Simulation summary

Experimentally, Zr (P63/mmc) has a C44 of 32 GPa (hcp, single crystal, 298 K), a Poisson's ratio of 0.33 (α, hcp, polycrystal), a longitudinal speed of sound of 4.65 km/s (polycrystal, 293 K), a transverse speed of sound of 2250 m/s (hexagonal, 298 K) and a Debye temperature of 291 K (compiled low-temperature limit). Calculations on α-zirconium with PET-MAD-S 1.6 (machine-learned potential) yield an elastic constant C44 of 23.00 GPa, a Poisson's ratio (Hill average) of 0.329, a longitudinal speed of sound in a polycrystal of 4.414 km/s, a transverse speed of sound in a polycrystal of 2.228 km/s and an elastic Debye temperature of 259.3 K. Experimentally, LaAg (Pm-3m) has a C44 of 20.9 GPa (270 K, elastic constant measurement) and a Debye temperature of 125 K (cubic, calorimetric). Calculations on LaAg (space group Pm-3m) with PBEsol yield an elastic constant C44 of 23.89 GPa, a Poisson's ratio (Hill average) of 0.388, a longitudinal speed of sound in a polycrystal of 3.141 km/s, a transverse speed of sound in a polycrystal of 1.342 km/s and an elastic Debye temperature of 151.7 K. With SevenNet-0 (machine-learned potential), we obtain for erbium niobium indium carbide (ErNbInC) (space group P63mc) an elastic constant C44 of 32.53 GPa. Calculations on intermetallic In4GaBi5 (space group R3m) with PET-MAD-S 1.6 (machine-learned potential) yield an elastic constant C44 of 15.55 GPa. With MACE-MPA-0 (machine-learned potential), we obtain for magnesium cobalt telluride (MgCoTe2) (space group P-4m2) (remark: not the ground state) an elastic constant C44 of 16.63 GPa, a Poisson's ratio (Hill average) of 0.328, a longitudinal speed of sound in a polycrystal of 3.470 km/s, a transverse speed of sound in a polycrystal of 1.754 km/s and an elastic Debye temperature of 189.0 K. Calculations on Al5P4As (space group R3m) with PET-MAD-S 1.6 (machine-learned potential) yield an elastic constant C44 of 40.51 GPa. With PET-OMat-S (machine-learned potential), we obtain for intermetallic RhNiCuAl3 (space group P4mm) an elastic constant C44 of 103.2 GPa, a Poisson's ratio (Hill average) of 0.298, a longitudinal speed of sound in a polycrystal of 6.108 km/s, a transverse speed of sound in a polycrystal of 3.277 km/s and an elastic Debye temperature of 463.9 K. Calculations on lithium chloride (LiCl) (space group P63mc) with PET-OMat-S (machine-learned potential) yield an elastic constant C44 of 9.10 GPa. Calculations on LaH2F (space group P6/mmm) with SevenNet-0 (machine-learned potential) yield an elastic constant C44 of 4.88 GPa. Calculations on intermetallic LaBi2Pb (space group P4/mmm) with PET-OMat-S (machine-learned potential) yield an elastic constant C44 of 25.99 GPa, a Poisson's ratio (Hill average) of 0.350, a longitudinal speed of sound in a polycrystal of 2.667 km/s, a transverse speed of sound in a polycrystal of 1.281 km/s and an elastic Debye temperature of 135.8 K. Calculations on BiSbSe3 (space group R3m) with LDA yield an elastic constant C44 of 35.80 GPa and a Poisson's ratio (Hill average) of 0.242. With PBEsol, we obtain for thallium lead bromide (TlPbBr3) (space group Pm-3m) (in the KPbBr3 lattice) an elastic constant C44 of 1.72 GPa and a Poisson's ratio (Hill average) of 0.358. Calculations on GeSnN2 (space group R-3m) with SevenNet-l3i5 (machine-learned potential) yield an elastic constant C44 of 48.13 GPa, a Poisson's ratio (Hill average) of 0.376, a longitudinal speed of sound in a polycrystal of 6.408 km/s, a transverse speed of sound in a polycrystal of 2.856 km/s and an elastic Debye temperature of 408.9 K. Calculations on Sr2VReS6 (space group Fm-3m) with PBEsol yield an elastic constant C44 of 33.21 GPa. Calculations on Rb3As5O9 (space group P31m) with SevenNet-l3i5 (machine-learned potential) yield an elastic constant C44 of 4.65 GPa, a Poisson's ratio (Hill average) of 0.312, a longitudinal speed of sound in a polycrystal of 2.507 km/s, a transverse speed of sound in a polycrystal of 1.310 km/s and an elastic Debye temperature of 155.6 K. Measurements on Au (Fm-3m) find a C44 of 42 GPa (fcc), a Poisson's ratio of 0.42 (hard drawn), a longitudinal speed of sound of 3.24 km/s (polycrystal, 295 K), a transverse speed of sound of 1200 m/s (293 K, hard drawn) and a Debye temperature of 170 K (fcc, 298 K). Calculations on face-centered cubic gold with rev-vdW-DF2 yield an elastic constant C44 of 31.34 GPa, a Poisson's ratio (Hill average) of 0.436, a longitudinal speed of sound in a polycrystal of 3.150 km/s, a transverse speed of sound in a polycrystal of 1.060 km/s and an elastic Debye temperature of 138.2 K. With PET-MAD-S 1.6 (machine-learned potential), we obtain for ZnSnSeTe (space group P4/mmm) an elastic constant C44 of 21.21 GPa, a Poisson's ratio (Hill average) of 0.265, a longitudinal speed of sound in a polycrystal of 3.795 km/s, a transverse speed of sound in a polycrystal of 2.147 km/s and an elastic Debye temperature of 241.6 K. With PET-OMAD-S (machine-learned potential), we obtain for TiMoN2 (space group P4/mmm) an elastic constant C44 of 78.14 GPa, a Poisson's ratio (Hill average) of 0.326, a longitudinal speed of sound in a polycrystal of 7.842 km/s, a transverse speed of sound in a polycrystal of 3.986 km/s and an elastic Debye temperature of 626.5 K. Experiment gives ZrC (Fm-3m) a C44 of 159.3 GPa (cubic, single crystal, 298 K), a Poisson's ratio of 0.196, a longitudinal speed of sound of 8.24 km/s (298 K) and a Debye temperature of 587 K (diffraction). Calculations on rock-salt ZrC (space group Fm-3m) with PBEsol yield an elastic constant C44 of 157.4 GPa, a Poisson's ratio (Hill average) of 0.206, a longitudinal speed of sound in a polycrystal of 8.329 km/s, a transverse speed of sound in a polycrystal of 5.067 km/s and an elastic Debye temperature of 714.5 K. Calculations on tantalum aluminum carbide (Ta5Al2C3) (space group R-3m) with PET-OMat-S (machine-learned potential) yield an elastic constant C44 of 149.9 GPa. Calculations on intermetallic Co3Ag (space group P-6m2) with EAM (force field) yield an elastic constant C44 of 47.75 GPa, a Poisson's ratio (Hill average) of 0.350, a longitudinal speed of sound in a polycrystal of 4.914 km/s, a transverse speed of sound in a polycrystal of 2.358 km/s and an elastic Debye temperature of 337.5 K. With LDA, we obtain for tin arsenide (Sn3As4) (space group P-43m) an elastic constant C44 of 31.96 GPa, a Poisson's ratio (Hill average) of 0.275, a longitudinal speed of sound in a polycrystal of 3.711 km/s, a transverse speed of sound in a polycrystal of 2.068 km/s and an elastic Debye temperature of 228.2 K. With MEAM (force field), we obtain for intermetallic MnFe2Ni9 (space group P4/mmm) an elastic constant C44 of 103.9 GPa. Calculations on NbTaCN (space group P4/mmm) with MACE-MPA-0 (machine-learned potential) yield an elastic constant C44 of 63.31 GPa, a Poisson's ratio (Hill average) of 0.350, a longitudinal speed of sound in a polycrystal of 6.568 km/s, a transverse speed of sound in a polycrystal of 3.158 km/s and an elastic Debye temperature of 474.3 K.